Simulation summary

Crystal	Space group	measured	Functional	Result
Tl2ZrTeO6	Fm-3m	-	HSE06	calculated least direct gap 1.77 eV
indium(I) chloride (InCl)	P63mc	-	r2SCAN	calculated least direct gap 2.45 eV
niobium pentoxide (Nb2O5)	C2	Nb2O5 (orthorhombic, Pbam): band gap = 3.5 eV	PBEsol	calculated least direct gap 2.42 eV
SnCrKSe4	Pm	-	HSE06	calculated least direct gap 1.56 eV
ordered Ba0.5Sr0.5MgS2	Cm	-	HSE06	calculated least direct gap 3.65 eV
BeCs4Sb2	R-3m	-	HSE06	calculated least direct gap 1.92 eV
SnRbCl2F	Cmcm	-	HSE06	calculated least direct gap 4.84 eV
YThS4Br	Pmm2	-	HSE06	calculated least direct gap 3.04 eV
AcNaPo2	R-3m	-	HSE06	calculated least direct gap 2.30 eV; density 7.02 g/cm³; energy above competing phases -23 meV/atom
wurtzite indium arsenide	-	InAs (F-43m): density = 5.68 g/cm³ (300 K); InAs (wurtzite, P63mc): band gap = 0.48 eV (nanostructure, 10 K, polarized photocurrent spectroscopy)	HSE06+D3	calculated least direct gap 0.64 eV; density 5.76 g/cm³; energy above competing phases 8 meV/atom
LiCu2VSe4	P-42m	-	HSE06	calculated least direct gap 1.80 eV
Pb2BaF6	Immm	-	HSE06	calculated least direct gap 6.30 eV
Tl2ThSnTe4	P2/c	-	HSE06	calculated least direct gap 1.68 eV
chalcopyrite AgInSe2	I-42d	band gap = 1.24 eV (chalcopyrite), density = 5.81 g/cm³ (chalcopyrite, X-ray)	HSE06+D3	calculated least direct gap 1.00 eV; density 5.87 g/cm³; energy above competing phases -19 meV/atom
SnPdScLi	F-43m	-	r2SCAN+rVV10	calculated least direct gap 1.04 eV
α-lead fluoride	-	density = 8.24 g/cm³ (α, orthorhombic); PbF2 (CaF2 type, Fm-3m): band gap = 5.0 eV (approximate)	HSE06	calculated least direct gap 5.87 eV; density 8.17 g/cm³; energy above competing phases 17 meV/atom